ZrFe₅B₂ (space group Immm, orthorhombic) by DFT-PBEsol => volume 10.8 Å³ per atom
Tl2Rb2TeSe (space group C2/c) by DFT-PBEsol => volume 40.5 Å³ per atom
Hf8V (space group I4/mmm) by PET-OMat-S (machine-learned potential) => volume 21.4 Å³ per atom
ordered Ge₀.₃₇₅Sn₀.₃₇₅Si₀.₂₅ (space group Cm, monoclinic), biaxially strained by +0.5% in the (001) plane by GFN1-xTB (tight binding) => volume 26.5 Å³ per atom
4Hc-TaSe₂ (space group P6₃mc, hexagonal) by r2SCAN+D3(BJ) => volume 22.1 Å³ per atom [observed: volume = 21.75 Å³/atom (diffraction)]
RuCo₂Ni (space group Cm, monoclinic), under 16 GPa by DFT-PBEsol => volume 10.5 Å³ per atom
Ga₄B₃As₇ (space group R3, rhombohedral) by DFT-r2SCAN => volume 18.4 Å³ per atom
spinel ZnGa₂O₄ (space group Fd-3m, cubic), +0.8% uniaxial deformation along [001] by GFN1-xTB (tight binding) => volume 11.7 Å³ per atom
ordered In₀.₅Ga₀.₅P₀.₇₅As₀.₂₅ (space group R3m, rhombohedral) by DFT-r2SCAN => volume 23.6 Å³ per atom
MgMnZn₂N (space group P4/mmm, tetragonal) by MACE-MPA-0 (machine-learned potential) (remark: not the ground state) => volume 13.9 Å³ per atom
MgHgZn2TeSe3 (space group Cc) by DFT-r2SCAN => volume 26.6 Å³ per atom
C₁₀H₆Br₂AgAt₄N₂ (space group P-1, triclinic), under 1 GPa by HSE06+D3(BJ) => volume 17.1 Å³ per atom